Simulation summary

- rhodium vanadate (RhVO4) in Cc, #9: r2SCAN magnetic moment 0.0 μB per atom
- MnCo3Al4 in R-3m: r2SCAN (remark: the magnetic order is undecided) largest atomic moment 3.22 μB, magnetisation 0.00 T, size of the spin polarisation at Fermi level 0.00 %, lead of parallel spins over the best other order -3 meV per magnetic atom
- Rb2LiCuMg2Te4 in C222, #21: r²SCAN+rVV10 formation energy -1.0 eV per atom
- Pd2CuAl in Fm-3m, (221) surface: r2SCAN surface energy 1.7 J/m²
- K3PtSc3Se5 in Cm, #8: a learned potential, on a structure that the potential relaxed and DFT didn't volume by a learned potential, on a structure that it relaxed and DFT didn't 25.31 Å³ per atom, formation energy by a learned potential, on a structure that it relaxed and DFT didn't -1.586 eV per atom, energy above rivals by a learned potential, on a structure that it relaxed and DFT didn't 139 meV per atom
- LiNi5Sn3 in P6_322, #182: r2SCAN density 8.69 g/cm³, energy above competing phases 63 meV/atom, cohesive energy 4.01 eV/atom, states at Fermi level 0.36 per eV per atom
- FeSi-type RuGe: HSE06 calculated least direct gap 0.70 eV, calculated band gap with spin-orbit coupling 0.52 eV; vs measured: band gap 0.15 eV (B20 cubic, ceramic, electrical resistivity)
- Cu2Si2As2SeS in Pm: r2SCAN volume 20 Å³ per atom
- Ti5TaC6 in C2/m: r2SCAN density 6.61 g/cm³, energy above competing phases -3 meV/atom, cohesive energy 7.40 eV/atom, states at Fermi level 0.18 per eV per atom
- LaCo2Ge2 in I4/mmm, #139: PBEsol magnetic moment 0.0 μB per atom
- Tb2Ni2Al in Immm, #71: r2SCAN bulk modulus 97 GPa
- Sc4Ru4Ga in I4mm, #107, (001) facet: r2SCAN surface energy 1.4 J/m²
- SrAl2Si4S12 in P4/mcc, #124: r²SCAN+rVV10 volume 25 Å³ per atom
- V3WRe5Al in I4/mmm, #139, (101) facet: LDA surface energy 3.6 J/m²
- RaPt2 in P6/mmm: r²SCAN+rVV10 magnetic moment 0.0 μB per atom
- CaLuSi2 in P2_1/m, #11, (10-1) facet: r2SCAN work function 2.0 eV